Computed values

Compound  Symmetry  System  Functional  Remark  Result  experiment
BaLaNO  Pmc2_1, no. 26  -  r2SCAN  doubtful: it relaxed to a cell whose proportions differ from the given one's by over 8%  calculated largest gap near EF 1.483 eV; calculated gap between the highest occupied and lowest unoccupied levels 1.483 eV  -
beta-NaFeO2-type magnesium silicon nitride  -  Mo_Si, substitution level 1/8  DD-r²SCANH  doubtful  calculated largest gap near EF 3.373 eV  undoped MgSiN2 (Pna21): band gap = 5.6 eV (X-ray emission and absorption)
InGaAlN3  P6_3mc, no. 186  Pb_In, substitution level 1/8  HSE06  -  calculated largest gap near EF 1.253 eV; calculated gap between the highest occupied and lowest unoccupied levels 0.000 eV  -
SrSnP2O8  P-3, no. 147  neutral Va_O (2-fold site), 36 atoms/cell  evGW@r²SCAN  -  calculated largest gap near EF 7.330 eV; calculated gap between the highest occupied and lowest unoccupied levels 7.330 eV  undoped SrSnP2O8 (phase not stated): optical gap = 3.76 eV (UV absorption edge, UV-Vis absorption)
ZnO2 (zinc peroxide)  Pa-3, no. 205  Mg_Zn, dopant: Mg, 6.25%  DD-RSH-CAM  -  calculated largest gap near EF 6.702 eV; calculated gap between the highest occupied and lowest unoccupied levels 6.702 eV  ZnO2 (Pa-3): band gap = 4.6 eV (nanostructure, optical absorption)
Bi3O5  P-1  As substituting for Bi (site 1 of 4), 1 in 12  M06-SX  -  calculated largest gap near EF 2.870 eV; calculated gap between the highest occupied and lowest unoccupied levels 2.870 eV  -
BaPdCl4  Pbcn, no. 60  Cu_Pd, substitution level 1/4  HSE06  -  calculated largest gap near EF 2.667 eV; calculated gap between the highest occupied and lowest unoccupied levels 2.667 eV; net spin magnetic moment per cell 1 Bohr magnetons; largest single-site spin moment (m_max) 0.631 Bohr magnetons  -
2H-copper aluminum oxide  P6_3/mmc, no. 194  Bi_Cu, substitution level 1/8  PBEsol  -  calculated largest gap near EF 0.811 eV; calculated gap between the highest occupied and lowest unoccupied levels 0.000 eV  -
Al7P4As3  C2  Sn substituting for P (site 2 of 2), 1 in 8  LDA  -  calculated largest gap near EF 0.792 eV; calculated gap between the highest occupied and lowest unoccupied levels 0.000 eV  -
Zn4S2SeTe  Pm, no. 6  -2.4% in-plane biaxial strain, (001)-oriented (hexagonal parent {10-10})  N12  -  calculated largest gap near EF 0.842 eV; calculated gap between the highest occupied and lowest unoccupied levels 0.842 eV  -
ReSSe  I-4m2, no. 119  neutral H_i, 24 atoms/cell  TPSS  -  calculated largest gap near EF 0.298 eV; calculated gap between the highest occupied and lowest unoccupied levels 0.000 eV  undoped ReSSe (alloy, P-1): optical gap = 1.39 eV (exciton peak in optical absorption)
KHgC2N2I  Cmcm, no. 63  Ga_Hg, substitution level 1/6  PBEsol  doubtful  calculated largest gap near EF 1.336 eV  -
Zn2SnSe4  I-42m, no. 121  In_Sn, substitution level 1/5  LDA  -  calculated largest gap near EF 0.925 eV; calculated gap between the highest occupied and lowest unoccupied levels 0.000 eV  -
Ga3Al5As3Sb5  Cm, no. 8  -  HSE06  -  calculated largest gap near EF 0.424 eV; calculated gap between the highest occupied and lowest unoccupied levels 0.424 eV  -
gamma-indium monoselenide  R3m, no. 160  -  MS-PBEl  -  calculated largest gap near EF 0.292 eV; calculated gap between the highest occupied and lowest unoccupied levels 0.292 eV  band gap = 1.32 eV (rhombohedral, indirect)
Cs3As2Cl9  P-3m1, no. 164  Ba_Cs (site 2 of 2), substitution level 1/6  PBEsol  doubtful  calculated largest gap near EF 1.517 eV  -
Pb2SO4F2  C2/c, no. 15  Se_F, substitution level 1/8  HSE06  -  calculated largest gap near EF 2.890 eV; calculated gap between the highest occupied and lowest unoccupied levels 1.461 eV; net spin magnetic moment per cell 1 Bohr magnetons  -
PbCd4S3Se2  C2/m, no. 12  I_Se, substitution level 1/10  mTASK  doubtful: the k-points may have missed a band edge, or a crossing of bands  calculated largest gap near EF 1.368 eV; calculated gap between the highest occupied and lowest unoccupied levels 0.000 eV  -
Cu2CdSnS2Se2  Fmm2, no. 42  Ga_Sn, substitution level 1/4  HSE06  doubtful  calculated largest gap near EF 0.988 eV  -
ZrS3 (zirconium trisulfide)  P2_1/m, no. 11  Cu_S (site 1 of 3), substitution level 1/24  DD-RSH-CAM  doubtful  calculated largest gap near EF 1.160 eV; net spin magnetic moment per cell 1 Bohr magnetons  undoped ZrS3 (monoclinic, P21/m): optical gap = 2.17 eV (single crystal, optical transmission)
tetragonal tungsten trioxide  P4/nmm, no. 129  Ti_W, dopant: Ti, 25%  HSE06  doubtful: the run may have ended in a false, metastable or unconverged electronic or spin state  calculated largest gap near EF 2.397 eV; calculated gap between the highest occupied and lowest unoccupied levels 0.000 eV  WO3 (P21/c): band gap = 2.8 eV (n-type)
CaMoO4 (calcium molybdate)  C2/m, no. 12  Lu_Ca (site 1 of 2), substitution level 1/4  HSE06  -  calculated largest gap near EF 3.438 eV; calculated gap between the highest occupied and lowest unoccupied levels 1.147 eV; net spin magnetic moment per cell 1 Bohr magnetons; largest single-site spin moment (m_max) 0.460 Bohr magnetons  undoped CaMoO4 (tetragonal scheelite, I41/a): band gap = 4.5 eV (single crystal, optical absorption)
CsTe  Pbam, no. 55  -  HSE06  -  calculated largest gap near EF 1.811 eV; calculated gap between the highest occupied and lowest unoccupied levels 1.811 eV  -
stannite Ag2ZnSnTe4  -  Cd_Zn, substitution level 1/4  B3PW91  -  calculated largest gap near EF 0.732 eV; calculated gap between the highest occupied and lowest unoccupied levels 0.732 eV  -
Rb3NbSe3Te  R3m  -  GW (G0W0@r²SCAN)  -  calculated largest gap near EF 3.377 eV; calculated gap between the highest occupied and lowest unoccupied levels 3.377 eV  -
rhombohedral boron nitride  -  neutral He_i, 50 atoms/cell  r²SCAN+rVV10  -  calculated largest gap near EF 4.620 eV; calculated gap between the highest occupied and lowest unoccupied levels 4.620 eV  undoped BN (3-layer polytype, R3m): optical gap = 5.95 eV (8 K, micro-photoluminescence)
Ge3Bi12Si2Te19  P31m, no. 157  intermediate pair  B1WC  doubtful  calculated largest gap near EF 0.228 eV  -
beta-Li3PO4  Pmn21  -  optPBE-vdW  -  calculated largest gap near EF 6.064 eV; calculated gap between the highest occupied and lowest unoccupied levels 6.064 eV  Li3PO4 (γ, Pnma): band gap = 8.0 eV (single crystal)
Hf2TiGeO8  Cmmm, no. 65  -  DD-RSH-CAM  -  calculated largest gap near EF 4.440 eV; calculated gap between the highest occupied and lowest unoccupied levels 4.440 eV  -
LiLa2FeO6  R-3  Mo substituting for Fe, 1 in 4  PBEsol  not the ground state  calculated largest gap near EF 0.963 eV; calculated gap between the highest occupied and lowest unoccupied levels 0.000 eV  -
cubic indium germanate  -  Ga_Ge, substitution level 1/8  B3LYP  doubtful: the cell isn't fully relaxed  calculated largest gap near EF 2.182 eV; calculated gap between the highest occupied and lowest unoccupied levels 0.000 eV; net spin magnetic moment per cell 1 Bohr magnetons; largest single-site spin moment (m_max) 0.179 Bohr magnetons  undoped In2Ge2O7 (C2/m): band gap = 4.43 eV
CaWO4 (calcium tungstate)  C2/c, no. 15  Lu_Ca, substitution level 1/4  BEEF-vdW  -  calculated largest gap near EF 3.674 eV; calculated gap between the highest occupied and lowest unoccupied levels 0.000 eV  -